nickel (space group I4/mmm, No. 139) by EAM (force field) -> volume per atom 11.2 A^3/atom [experiment: Ni (Fm-3m): volume = 10.94 Å³/atom (diffraction)]
rhombohedral barium titanium oxide (space group R3m, No. 160), -1% [0001] uniaxial strain by DFT (PBE) -> volume per atom 13.4 A^3/atom [experiment: unstrained BaTiO3 (R3m): volume = 12.84 Å³/atom (diffraction)]
NbVN₂ (space group Pmm2, No. 25) by r2SCAN meta-GGA -> volume per atom 9.7 A^3/atom
Ni₆MoSi₆ (space group P6/mmm, No. 191) by r²SCAN+rVV10 -> volume per atom 11.5 A^3/atom
SnGe₃ (space group P-4m2, No. 115), +2% (110) biaxial strain by PBEsol+SOC -> volume per atom 26.5 A^3/atom
hafnium zirconate (space group Pmmn, No. 59) by DFT (PBE) -> volume per atom 11.4 A^3/atom
δ-AuSn (space group P6₃/mmc, No. 194), -1.5% (11-20) biaxial strain by DFT (PBEsol) -> volume per atom 22.2 A^3/atom [experiment: unstrained AuSn (P63/mmc): volume = 22.35 Å³/atom (diffraction)]
GaAl₄PAs₄ (space group R3m, No. 160), -1% (0001) biaxial strain by PET-OMat-S+D3(BJ) (machine-learned potential) -> volume per atom 21.9 A^3/atom
ScAlP₂ (space group P3m1, No. 156), at 1 GPa by DFT (PBE) -> volume per atom 23.2 A^3/atom
NbMoAl₁₀ (space group R-3, No. 148), -2% [0001] uniaxial strain by PET-OMat-S (machine-learned potential) -> volume per atom 15.8 A^3/atom
PdAuBi₈ (space group C222, No. 21), -3% (100) biaxial strain by r2SCAN meta-GGA -> volume per atom 28.5 A^3/atom
Co₃Cu₄Al₅ (space group Cmm2, No. 35) by EAM (force field) -> volume per atom 14.3 A^3/atom
anti-K2NiF4-type Ba₄Sb₂O, +1.5% [110] uniaxial strain by PBE+D3(BJ) -> volume per atom 35.7 A^3/atom [experiment: unstrained Ba4Sb2O (I4/mmm): volume = 33.55 Å³/atom (diffraction)]
Be₃MgO₄ (space group I-42m, No. 121), -1% (100) biaxial strain by PBE+D3(BJ) -> volume per atom 7.9 A^3/atom
GdRe4P12 (space group Im-3) by PBE+U -> volume per atom 16.4 A^3/atom
cubic trisilicon tetranitride by PW91 -> volume per atom 8.5 A^3/atom [experiment: Si3N4 (P63/m): volume = 10.42 Å³/atom (diffraction)]
Cs₂RbTaO₈ (space group I-42m, No. 121) by r2SCAN meta-GGA -> volume per atom 18.3 A^3/atom
Ti3Ir3Ge2Si (space group P3) by optB88-vdW -> volume per atom 15.5 A^3/atom
Ti₄PtPd₃Si₈ (space group Pm, No. 6) by DFT (PBE) -> volume per atom 14.8 A^3/atom
Sr₃ZrHf₂O₉ (space group P4/mmm, No. 123) by DFT-LDA -> volume per atom 13.6 A^3/atom
PdNi (space group R-3m, No. 166) by EAM (force field) -> volume per atom 13.2 A^3/atom
CuRu (space group Pm-3m, No. 221) by AM05 -> volume per atom 12.3 A^3/atom
lithium nitrate (space group R3m, No. 160) by r²SCAN+D3(BJ) -> volume per atom 10.7 A^3/atom
Na2AuNbO4 (space group P-6m2) by MACE-MPA-0 (machine-learned potential) -> volume per atom 15.7 A^3/atom
Au6CSi2 (space group P-62m), at 12 GPa by PET-OMat-S (machine-learned potential) -> volume per atom 15.2 A^3/atom
SiGe (space group Imm2, No. 44) by DFT (PBE) -> volume per atom 23.4 A^3/atom
cubic strontium titanium oxide by revTPSS -> volume per atom 12.1 A^3/atom [experiment: volume = 11.91 Å³/atom (diffraction)]
NiCu2AuSn2 (space group I4mm) by DFT (PBEsol) -> volume per atom 16.1 A^3/atom
AsAlN₂ (space group P3m1, No. 156) by DFT (PBEsol) -> volume per atom 13.7 A^3/atom
Ga₃PAs₂ (space group Imm2, No. 44), -2.25% [001] uniaxial strain by DFT (PBE) -> volume per atom 22.5 A^3/atom
Sn2Ge3Se5 (space group C2/m) by DFT (PBE) -> volume per atom 24.7 A^3/atom
BaSrHf₂O₆ (space group P4/mmm, No. 123), -0.8% (110) biaxial strain by DFT (PBEsol) -> volume per atom 13.9 A^3/atom